Calculated properties

When Pt5Tl (space group Cmmm) is calculated with DFT (r2SCAN) (remark: without LO-TO splitting), the highest zone-center phonon frequency is 168 cm⁻¹.
We ran r2SCAN+D3(BJ) on LiHgBr3 (space group C2/m) (remark: without LO-TO splitting) and found that its highest zone-center phonon frequency is 281 cm⁻¹.
When Sc2RbCl7 (space group Cmmm, #65) (+3% (001) biaxial strain, out-of-plane dimension fixed) is calculated with DFT-PBEsol (remark: without LO-TO splitting), the highest zone-center phonon frequency is 268 cm⁻¹.
We ran EAM (force field) on CuPt2W (space group P4/mmm, #123) (remark: without LO-TO splitting) and found that its highest zone-center phonon frequency is 200 cm⁻¹.
When B2 RuZr (space group Pm-3m) is calculated with hybrid DFT (HSE06) (remark: without LO-TO splitting), the highest zone-center phonon frequency is 192 cm⁻¹.
We ran DFT-PBEsol on Zn3AgZr4 (space group P4/mmm, #123) (remark: without LO-TO splitting) and found that its highest zone-center phonon frequency is 188 cm⁻¹.
When 1T-platinum(IV) selenide (space group P-3m1, #164) (sheared by +1.5% between the [11-20] and [0001] axes) is calculated with HSE06+D3(BJ) (remark: doubtful: it relaxed to a cell whose proportions differ from the given one's by over 8%; without LO-TO splitting), the highest zone-center phonon frequency is 241 cm⁻¹.
When Al3InLa (space group I4mm, #107) is calculated with PET-MAD-S 1.6 (machine-learned potential) (remark: without LO-TO splitting), the highest zone-center phonon frequency is 348 cm⁻¹.
When Zr2P2O (space group C2/m, #12) (biaxial ε∥ = -3%, (100) plane) is calculated with DFT-PBEsol (remark: without LO-TO splitting), the highest zone-center phonon frequency is 598 cm⁻¹.
When germanium(II) telluride (GeTe) (space group Cmcm, #63) is calculated with rVV10 (remark: without LO-TO splitting), the highest zone-center phonon frequency is 232 cm⁻¹. As measured, GeTe (rhombohedral ferroelectric, R3m) has a highest zone-centre phonon of 127 cm⁻¹ (Raman scattering).
We ran DFT (LDA) on TeN2 (space group Fd-3m, #227) (remark: without LO-TO splitting) and found that its highest zone-center phonon frequency is 1156 cm⁻¹.
We ran optB88-vdW on w-boron nitride (space group P63mc, #186) (remark: without LO-TO splitting) and found that its highest zone-center phonon frequency is 1122 cm⁻¹. Experimentally, BN (hexagonal, AA' stacking, P63/mmc) has a highest zone-centre phonon of 1366 cm⁻¹ (Raman spectroscopy).
When AlBiSb2S6 (space group R3m, #160) is calculated with r2SCAN+D3(BJ) (remark: without LO-TO splitting), the highest zone-center phonon frequency is 364 cm⁻¹.
When Zn2Cd3S4Se (space group R3m, #160) (-1.5% [11-20] uniaxial strain) is calculated with hybrid DFT (HSE06) (remark: without LO-TO splitting), the highest zone-center phonon frequency is 332 cm⁻¹.
We ran hybrid DFT (HSE06) on GaAg2SrGe (space group Imm2, #44) (remark: without LO-TO splitting) and found that its highest zone-center phonon frequency is 203 cm⁻¹.
When BSi2As (space group I-42d, #122) is calculated with DFT-PBEsol (remark: without LO-TO splitting), the highest zone-center phonon frequency is 746 cm⁻¹.
When Cu2NiBa (space group R-3m, #166) is calculated with DFT-PBEsol (remark: without LO-TO splitting), the highest zone-center phonon frequency is 245 cm⁻¹.
We ran hybrid DFT (HSE06) on Co2CaAs2 (space group P-3m1, #164) (remark: without LO-TO splitting) and found that its highest zone-center phonon frequency is 295 cm⁻¹.
We ran BEEF-vdW on MoSi2-type PdTi2 (space group I4/mmm, #139) (remark: without LO-TO splitting) and found that its highest zone-center phonon frequency is 302 cm⁻¹.
We ran SevenNet-l3i5 (machine-learned potential) on Al3In2RhY3 (space group P-62m, #189) (remark: without LO-TO splitting) and found that its highest zone-center phonon frequency is 293 cm⁻¹.
When monoclinic ZrO2 (space group P21/c) is calculated with DFT-PBEsol (remark: without LO-TO splitting), the highest zone-center phonon frequency is 736 cm⁻¹. In experiments on ZrO2 (P21/c), the highest zone-centre phonon is 753 cm⁻¹ (monoclinic, powder, Raman spectroscopy).
When N (space group C2221) (at 3 GPa) is calculated with DFT (LDA) (remark: without LO-TO splitting), the highest zone-center phonon frequency is 2325 cm⁻¹. When N2 (Pa-3) at ambient pressure is measured, the highest zone-centre phonon is 2328 cm⁻¹ (Raman).
We ran DFT (r2SCAN) on Al4ScLuS8 (space group C2/m, #12) (remark: without LO-TO splitting) and found that its highest zone-center phonon frequency is 393 cm⁻¹.
When NiPtGeSi (space group Pmm2, #25) (under 5 GPa pressure) is calculated with HSEsol (remark: without LO-TO splitting), the highest zone-center phonon frequency is 427 cm⁻¹.
We ran PET-OMat-S (machine-learned potential) on Al2CuTi3 (space group P2/m, #10) (remark: without LO-TO splitting) and found that its highest zone-center phonon frequency is 337 cm⁻¹.
When Ir7Ag (space group P4/mmm, #123) is calculated with hybrid DFT (HSE06) (remark: without LO-TO splitting), the highest zone-center phonon frequency is 212 cm⁻¹.
When carborundum (SiC) (space group P3m1, #156) is calculated with BEEF-vdW (remark: without LO-TO splitting), the highest zone-center phonon frequency is 914 cm⁻¹. Measurements on SiC (3-layer polytype, F-43m) find a highest zone-centre phonon of 795 cm⁻¹ (Raman).
We ran DFT-PBEsol on AlCu2Ti (space group Fm-3m, #225) (biaxial ε∥ = +1%, (110) plane) (remark: without LO-TO splitting) and found that its highest zone-center phonon frequency is 297 cm⁻¹.
When ZnMgSi2P4 (space group I-4, #82) is calculated with PET-MAD-S 1.6+D3(BJ) (machine-learned potential) (remark: without LO-TO splitting), the highest zone-center phonon frequency is 478 cm⁻¹.
We ran PET-MAD-S 1.6 (machine-learned potential) on TaScBa2O6 (space group I4/mmm, #139) (constrained to the Ba2YTaO6 lattice) (remark: without LO-TO splitting) and found that its highest zone-center phonon frequency is 721 cm⁻¹.
We ran hybrid DFT (HSE06) on IrLaSi3 (space group I4mm, #107) (remark: without LO-TO splitting) and found that its highest zone-center phonon frequency is 395 cm⁻¹.
When ordered Si0.5Ge0.125Sn0.375 (space group Pmm2, #25) (+1.6% (010) biaxial strain, out-of-plane dimension fixed) is calculated with DFT (r2SCAN) (remark: without LO-TO splitting), the highest zone-center phonon frequency is 415 cm⁻¹.